Simulation summary

According to HSE, Ag2Te2S in C2/m has a formation enthalpy of 0.0 eV atom⁻¹.

At the vdW-DF-cx level, Ca2CdO3 in Immm shows a formation enthalpy of -2.6 eV atom⁻¹.

According to PET-MAD-S 1.6+D3(BJ) (machine-learned potential), FrLiHgTeSe in C222₁, orthorhombic has a formation enthalpy of -1.0 eV atom⁻¹.

According to r²SCAN, ZrNbCSn in P3̄m1, trigonal has a formation enthalpy of -0.7 eV atom⁻¹.

At the r²SCAN level, MgLuYAl in F4̄3m, cubic shows a formation enthalpy of -0.3 eV atom⁻¹.

According to vdW-DF-cx, MgGaAlO₄ in R3m, rhombohedral has a formation enthalpy of -2.6 eV atom⁻¹.

According to MACE-MPA-0 (machine-learned potential), KSr₂SbO in P4/mmm, tetragonal has a formation enthalpy of -1.6 eV atom⁻¹.

According to PET-OMat-S (machine-learned potential), LaTiSiGe₂ in I4̄m2, tetragonal has a formation enthalpy of -0.5 eV atom⁻¹.

At the HSE level, Ta₂Au in Fmmm, orthorhombic shows a formation enthalpy of -0.1 eV atom⁻¹.

According to GGA-PBEsol, Pb₆STe₅ in C2/m, monoclinic has a formation enthalpy of -0.4 eV atom⁻¹.

At the r²SCAN+D3(BJ)-ATM+SOC level, LaAg₄Si₂ in I4/mmm, tetragonal shows a formation enthalpy of 0.0 eV atom⁻¹.

According to HSE, Co₂AlGa₂ in P3̄m1, trigonal has a formation enthalpy of -0.1 eV atom⁻¹.

At the WC level, KSbSe₂ in R3̄m, rhombohedral (remark: doubtful: it includes the strain energy of another functional's geometry) shows a formation enthalpy of -0.7 eV atom⁻¹.

According to PET-OMat-S (machine-learned potential), In₄GaAsSb₄ in Imm2, orthorhombic has a formation enthalpy of -0.1 eV atom⁻¹.

At the r²SCAN level, ZnLaRu₂Ge₂ in P4mm, tetragonal shows a formation enthalpy of -0.5 eV atom⁻¹.

In the lab, SrWO4 (I41/a) shows a formation enthalpy of -1639 kJ/mol (298 K, Barin's thermochemical tables). According to DFT-LDA, SrWO4 in P2/c (remark: doubtful: it includes the strain energy of another functional's geometry) has a formation enthalpy of -3.0 eV atom⁻¹.

According to PET-OMAD-S (machine-learned potential), Zr₂VB₄ in Immm, orthorhombic has a formation enthalpy of -0.8 eV atom⁻¹.

According to GGA-PBEsol, LaAu₄In in F4̄3m, cubic has a formation enthalpy of -0.5 eV atom⁻¹.

According to MACE-MPA-0+D3(BJ) (machine-learned potential), Al₄ZrSiO₁₀ in Amm2, orthorhombic has a formation enthalpy of -3.2 eV atom⁻¹.

According to TPSS, CaLaIr in P3m1, trigonal has a formation enthalpy of -0.3 eV atom⁻¹.

At the HSE level, Na₂LiSb in F4̄3m, cubic shows a formation enthalpy of -0.6 eV atom⁻¹.

At the vdW-DF3-opt1 level, orthorhombic ZnSiN₂ in Pna2₁, orthorhombic (remark: doubtful: it includes the strain energy of another functional's geometry) shows a formation enthalpy of -1.0 eV atom⁻¹.

At the SevenNet-l3i5 (machine-learned potential) level, W₂RuNi in Pmm2, orthorhombic shows a formation enthalpy of 0.0 eV atom⁻¹.

At the r²SCAN level, BaSrAuAs in F4̄3m, cubic shows a formation enthalpy of -1.1 eV atom⁻¹.

At the N12 level, CdZnHg₂SeTe₃ in Cm, monoclinic shows a formation enthalpy of -0.3 eV atom⁻¹.

At the r²SCAN+rVV10 level, Y₃Au₂CuAl₃ in P6̄2m, hexagonal shows a formation enthalpy of -0.8 eV atom⁻¹.

At the r²SCAN level, V₂PdN in P6₃/mmc, hexagonal shows a formation enthalpy of -0.8 eV atom⁻¹.

At the r²SCAN+D3(BJ) level, YZnPO in R-3m shows a formation enthalpy of -2.1 eV atom⁻¹.

According to MACE-MPA-0 (machine-learned potential), Au₃Al in R3̄m, rhombohedral has a formation enthalpy of -0.2 eV atom⁻¹.

According to r²SCAN, W3S8O in Cmmm has a formation enthalpy of -0.2 eV atom⁻¹.

According to DFT-LDA, AgScGeO₄ in I4̄, tetragonal (remark: doubtful: it includes the strain energy of another functional's geometry) has a formation enthalpy of -2.1 eV atom⁻¹.

According to r²SCAN+rVV10, Y₂Si₂O₇ in Fd3̄m, cubic has a formation enthalpy of -3.4 eV atom⁻¹.